formula & symmetry & system & experiment & functional & remark & result \\
\hline
Cu7Zn & P2/m & - & - & DFT (PBEsol) & - & minimum optical phonon frequency ω$_{min}$ at the Γ point (imaginary modes negative) 81.60 cm-1 \\
CsRbSr2Cl6 & Amm2 & +0.5% biaxial strain in the (001) plane & - & HSE06@PBE & - & calculated direct band gap 6.605 eV \\
delafossite PtCoO$_{2}$ & - & - & - & r2SCAN meta-GGA & - & electronic density of states near the Fermi level (within about 0.2 eV) 0.131 states/eV per atom \\
Eu3GaAl2Si3 & P63/mmc & - & - & PBE+U & - & net spin moment 2.39 μB/atom \\
Ti2CN & Cmmm & - & - & r2SCAN meta-GGA & - & largest Ti–ligand distance in the first coordination shell 2.168 angstrom \\
MoAs & P6$_{3}$/mmc & - & - & revTPSS & - & electronic density of states near the Fermi level (within about 0.4 eV) 0.517 states/eV per atom \\
InGaAlP3 & Imm2 & - & - & DFT (PBEsol) & - & calculated energy band gap 1.42 eV \\
W$_{4}$Ti & R$\bar{3}$m & - & - & PET-OMAD-S (machine-learned potential) & - & incompressibility 250 GPa \\
ruthenarsenite (RuAs) & - & -2% strain applied along the [001] axis & - & DFT (PBEsol) & - & mean atomic volume 14.9 Å^3/atom \\
Zr$_{3}$GeO$_{8}$ & Pmmm & - & - & DFT (PBEsol) & - & E$_{form}$ -3.01 eV/atom \\
hcp Cd & - & +0.75% strain applied along the [11$\bar{2}$0] axis & - & DFT (PBE) & - & electronic density of states near the Fermi level (within about 0.2 eV) 0.313 states/eV per atom; avg. Fermi velocity v$_{F}$ 11.77 10⁵ m/s; total energy per atom referenced to zero strain 0.103 meV/atom; uniaxial stress (+ tensile, − compressive) 0.142 GPa \\
rock-salt MgS & - & - & - & DFT (PBEsol) & - & directionally averaged hole effective mass (harmonic mean) 0.485 m₀ \\
Sr$_{2}$BiTaO$_{6}$ & Amm2 & +3% shear deformation between [001] and [100] & - & DFT (PBEsol) & - & mean nearest-neighbor separation 2.084 angstrom; shortest center-to-vertex distance in the Bi coordination polyhedron 2.208 angstrom; largest Bi–ligand distance in the first coordination shell 2.387 angstrom \\
HfSnO4 & Cmmm & - & - & DFT (PBEsol) & without LO-TO splitting & highest-frequency Γ mode without LO–TO splitting 762 cm-1 \\
Ba$_{4}$Zr$_{3}$SnO$_{12}$ & P4/mmm & -2% equibiaxial strain in (001) & - & PBE0@PBE & - & calculated energy band gap 5.38 eV \\
AlBN$_{2}$ & P3m1 & -2.4% equibiaxial strain in (0001) & - & GW (G₀W₀@PBEsol) & - & calculated direct band gap 6.728 eV \\
KLaIrO4 & I4mm & - & - & RPBE & - & electronic density of states near the Fermi level (within about 0.2 eV) 0.528 states/eV per atom \\
zinc-blende AlN & - & - & AlN (P63mc): volume 10.43 Å³/atom (diffraction) & DFT (PBEsol) & - & mean atomic volume 10.5 Å^3/atom \\
ordered Sn$_{0.5}$Ge$_{0.5}$Se & R$\bar{3}$m & +3.6% strain applied along the [11$\bar{2}$0] axis & - & PET-OMat-S (machine-learned potential) & - & minimum optical phonon frequency ω$_{min}$ at the Γ point (imaginary modes negative) -95.95 cm-1 \\
LiGeSi & R3m & - & - & PET-OMAD-S (machine-learned potential) & without LO-TO splitting & highest-frequency Γ mode without LO–TO splitting 437 cm-1 \\
ordered ZnS$_{0.5}$Se$_{0.5}$ & P3m1 & -0.8% equibiaxial strain in (0001) & - & HSE06 hybrid DFT & - & calculated direct band gap 2.641 eV \\
Na$_{2}$VNO$_{6}$ & R32 & - & - & DFT (PBE) & doubtful: it includes the strain energy of another functional's geometry & E$_{form}$ -1.35 eV/atom \\
ordered TiSe$_{0.25}$S$_{1.75}$ & - & isolated sheet & - & HSEsol & doubtful: the cells may differ in a second way, such as a distortion that only some of them made, so their differences needn't come from the stated change & calculated energy band gap 0.28 eV \\
MgZn$_{2}$O$_{3}$ & P3m1 & - & - & r2SCAN meta-GGA & - & incompressibility 141 GPa \\